CoPdSi in #216 (same cell size and shape as IrPdSi) was studied in DFT-LDA, where its DOS within ~0.2 eV of EF equals 0.738 states/eV per atom, its mean Fermi speed equals 3.765 10⁵ m/s and its maximum atom-resolved spin moment equals 0.000 Bohr magnetons. Within DFT (PBEsol), In₂CoNiSb₂ in #160 is found to have a c33 of 152.8 GPa, a c44 of 47.96 GPa, a ν_VRH of 0.314, a polycrystalline longitudinal sound velocity of 4.338 km s⁻¹, a transverse elastic wave velocity in the polycrystal of 2.260 km s⁻¹ and a Debye temperature from elastic constants of 280.6 K. Ca2Au in Cmce (-0.5% uniaxial strain along [100]) was studied in DFT (PBEsol), where its DOS within ~0.2 eV of EF equals 0.786 states/eV per atom, its strain energy equals 0.111 meV/atom and its uniaxial stress (tension positive) equals -0.074 GPa. Within HSE06 hybrid DFT, Ti₂TaMoNb₂C₆ in #5 is found to have an enthalpy of formation of -0.72 eV/atom. Sb in C2/m was studied in HSE06+D3(BJ), where its cell volume per atom equals 28.6 Å³ per atom. Experimentally, Sb (R-3m) has a volume of 30.20 Å³/atom (diffraction). CrB-type SrSi was studied in MS-B86bl (remark: doubtful), where its mean Fermi speed equals 3.803 10⁵ m/s. ZnTe in R3m was studied in r²SCAN0, where its computed minimum vertical band gap equals 3.248 eV. Experiment gives ZnTe (cubic, F-43m) a band gap of 2.26 eV (300 K). Within OFR2, L12 Ni₃Ge in #221 is found to have a DOS within ~0.2 eV of EF of 0.595 states/eV per atom and a mean Fermi speed of 1.473 10⁵ m/s. Sc₆Pd₃LiAg₂ in #71 was studied in DFT (PBEsol), where its DOS within ~0.4 eV of EF equals 0.828 states/eV per atom, its GH equals 35.03 GPa, its E_Hill equals 93.80 GPa, its frequency of the highest optical mode at Γ in the computed cell equals 378.1 cm-1, its mixing energy relative to Sc₂PdAg and Sc₂PdLi in the Fm3̄m structure equals -1.427 meV/atom and its ν_VRH equals 0.339. TiMo₃S₆Te₂ in #156 was studied in BEEF-vdW, where its DOS within ~0.4 eV of EF equals 0.286 states/eV per atom. Within WC, Co₅AlIn₂ in #139 is found to have a DOS within ~0.4 eV of EF of 1.096 states/eV per atom, an electron spin polarization in an energy window around EF of -48.03 % and a maximum atom-resolved spin moment of 1.845 Bohr magnetons. ordered Ge₀.₅SiSn₀.₅PbC₂ in #1 (-0.5% uniaxial strain parallel to [001]) was studied in PET-MAD-S 1.6 (machine-learned potential), where its frequency of the lowest Γ-point optical mode (negative values denote imaginary frequencies) equals 85.36 cm-1. LaAgF₄ in #123 was studied in PET-MAD-S 1.6 (machine-learned potential) (remark: without LO-TO splitting), where its top zone-centre optical mode equals 364 cm-1. ordered SiSbTe₂.₅Se₀.₅ in #1 was studied in optPBE-vdW, where its enthalpy of formation equals -0.15 eV/atom. Within HSE06 hybrid DFT, Na₃LuBr₆ in #146 (same cell size and shape as Na₃LuCl₆) is found to have a frequency of the lowest Γ-point optical mode (negative values denote imaginary frequencies) of 52.49 cm-1. CaCu2SiS2Se2 in Fmm2 was studied in r2SCAN meta-GGA, where its cell volume per atom equals 21.1 Å³ per atom. Within HSE06 hybrid DFT, Ba₂HFCl₂ in #115 is found to have an enthalpy of formation of -2.59 eV/atom. LaAu2Cu2 in I4/mmm was studied in DFT (PBEsol), where its resistivity–mean free path product in the basal plane equals 14.64 10⁻¹⁶ Ω m², its ρλ product along [001] equals 13.19 10⁻¹⁶ Ω m², its ν_VRH equals 0.448, its polycrystalline longitudinal sound velocity equals 3.271 km s⁻¹, its transverse elastic wave velocity in the polycrystal equals 1.007 km s⁻¹ and its Debye temperature from elastic constants equals 127.6 K. LT-TiPtGe was studied in SOGGA11, where its computed minimum vertical band gap equals 1.756 eV. Sc₃NbO in #221 was studied in r²SCAN+D3(BJ), where its cell volume per atom equals 17.0 Å³ per atom. ordered In₀.₃₇₅Ga₀.₆₂₅Sb in #160 was studied in DFT (PBEsol), where its frequency of the lowest Γ-point optical mode (negative values denote imaginary frequencies) equals 20.28 cm-1, its directionally averaged lattice thermal conductivity κL at 300 K equals 9.486 W/m-K, its κL perpendicular to c at 300 K equals 10.19 W/m-K, its c-axis κ_lat at 300 K equals 8.069 W/m-K and its orientation-averaged phonon thermal conductivity at 300 K for isotopically pure material equals 9.583 W/m-K. Within HSE06 hybrid DFT, MnNiGa in #194 is found to have a computed electronic band gap of 0.00 eV. Within r2SCAN meta-GGA, NiRhCo8 in P4/m is found to have a theoretical density of 9.401 g cm⁻³, an average nearest-neighbour interatomic distance of 2.467 Å, a lattice parameter a of 5.620 Å, a unit cell dimension c of 3.540 Å, a mean bond length at the Rh site for 12-fold coordination of 2.546 Å and a mean bond length at the Ni site for 12-fold coordination of 2.482 Å. Within r²SCAN+SOC, La2Ge2Se in R-3m is found to have a DOS within ~0.2 eV of EF of 0.349 states/eV per atom.